With DFT (PBEsol), we obtain for a neutral Ti vacancy defect (VTi) in PdTiSi2 [Pmn2_1, No. 31] (32-site supercell) an average outward displacement of the defect's nearest neighbors of -0.071 Å and a largest host-atom relaxation distance of 0.370 Å. Calculations on the (010) surface plane of ZnMg4O5 [Immm, No. 71] (8.4 Å thick) with DFT (PBEsol) yield a specific surface energy of 0.97 J/m^2. With hybrid DFT (HSE06), we obtain for Sr2PdO3 [Immm] a computed lowest direct bandgap of 2.143 eV. Calculations on the (11-20) surface of GaAs [P63/mmc] (5.6 Å film) with DFT (PBE) yield a mean nearest-neighbour distance of 2.530 Å, a film thickness measured between the outermost atomic centers of 4.436 Å and a minimum interatomic distance of 2.493 Å. Calculations on the (111) surface plane of L12 Ni3Fe [Pm-3m, No. 221] (6.0 Å thick) with DFT (PBEsol) yield a D(E) averaged from about 0.2 eV below to about 0.2 eV above E_F of 0.998 states/eV per atom and a highest spin magnetic moment among all atomic sites of 2.911 Bohr magnetons. Calculations on the (100) surface plane of α-cristobalite silica (7.4 Å thick) with DFT (LDA) yield a specific surface energy of 0.60 J/m^2. When SiO2 (amorphous) is measured, the mean surface energy is 0.259 J/m² (296 K, surface enthalpy, dried precipitated silica gel, heat of solution calorimetry). Calculations on SnGeF4 [C222_1, No. 20] with DFT (PBE) (remark: doubtful: it includes the strain energy of another functional's geometry) yield a ΔH_f of -2.16 eV/atom. Calculations on an isolated sheet of GaInSeTe [R3m, No. 160] (1L) with DFT (LDA) yield a ΔH_f of -0.37 eV/atom. With DFT (PBEsol), we obtain for layered LiMoO2 [R-3m] a ΔH_f of -1.95 eV/atom. With DFT (PBEsol), we obtain for N substituting for O (site 2 of 2) in Sr2Co2O5 [P4/mmm] (20% N) an a-axis lattice constant of 5.541 Å, a c-axis length of 3.502 Å, a mean dopant–neighbour distance over the 2 closest atoms of 1.751 Å and a volume change per atom of 0.045 %. Calculations on the (100) surface plane of TiGeSi [Fdd2, No. 43] (6.1 Å thick) with PET-OMat-S (machine-learned potential) yield a specific surface energy of 1.70 J/m^2. With PET-OMAD-S (machine-learned potential), we obtain for the (100) surface plane of Mo2W3 [C2/m, No. 12] (19.2 Å thick) a specific surface energy of 3.61 J/m^2. Calculations on Sb incorporated on the Ge sublattice (SbGe) in Ge3Si3N8 [P-6, No. 174] (16.7% Sb-doped) with DFT (PBE) (remark: doubtful) yield a total magnetic moment per cell of 0.333 Bohr magnetons and a highest spin magnetic moment among all atomic sites of 0.064 Bohr magnetons. With PBEsol+D3(BJ), we obtain for InTe [Pnnm] a computed E_g of 0.27 eV. As measured, InTe (tetragonal TlSe-type, I4/mcm) has a band gap of 0.4 eV (77 K, scanning tunnelling spectroscopy). With DFT (PBEsol), we obtain for the (111) surface plane of Cu3Pt [Pm-3m, No. 221] (10.8 Å thick) (remark: doubtful: it includes the strain energy of another functional's geometry) a specific surface energy of 1.72 J/m^2. With r²SCAN+D3(BJ), we obtain for a sheet of HfSn2S5Se [Cm] (2 layers) a mean nearest-neighbour distance of 2.562 Å, a height difference Δz between the highest and lowest atoms of 9.161 Å and a mean interlayer distance of 6.049 Å. Calculations on the (001) surface plane of Cd2Au3 [C2/m, No. 12] (14.2 Å thick) with PBEsol+D3(BJ) (remark: doubtful: it includes the strain energy of another functional's geometry) yield a specific surface energy of 1.66 J/m^2. With DFT (LDA), we obtain for the (110) surface plane of MgSr [Pm-3m, No. 221] (8.9 Å thick) (remark: doubtful: it includes the strain energy of another functional's geometry) a specific surface energy of 0.57 J/m^2. Calculations on the (001) surface of TiB [Pnma] (11.3 Å film) with DFT (PBE) yield a vacuum work function of 3.70 eV. With DFT (PBEsol), we obtain for the (110) surface of ZnTe [F-43m] (6.4 Å film) an electron affinity χ of 3.77 eV. Experiment gives ZnTe (zincblende, F-43m) an electron affinity of 3.53 eV (300 K). With hybrid DFT (HSE06), we obtain for an isolated sheet of hafnium pentatelluride (HfTe5) [Cmcm, No. 63] (2 ML) (remark: doubtful: the step to a band edge, which was taken from another method's bands, may not hold here) a vacuum work function of 4.37 eV. With HSE06@PBE, we obtain for the (11-20) surface of Zn3SSe2 [P3m1] (8.0 Å film) an electron affinity χ of 3.56 eV. With RPBE, we obtain for the (001) surface plane of GeSiO4 [P2_1, No. 4] (21.1 Å thick) a computed lowest direct bandgap of 2.769 eV. With DFT (PBE), we obtain for LiCs2SbI4Br2 [Pm, No. 6] a calculated density of 3.924 g/cm^3, a mean nearest-neighbour distance of 2.943 Å, an a-axis lattice constant of 5.648 Å, a b-axis length of 12.86 Å, a c-axis length of 6.188 Å and a cell angle beta (conventional cell) of 91.02 deg.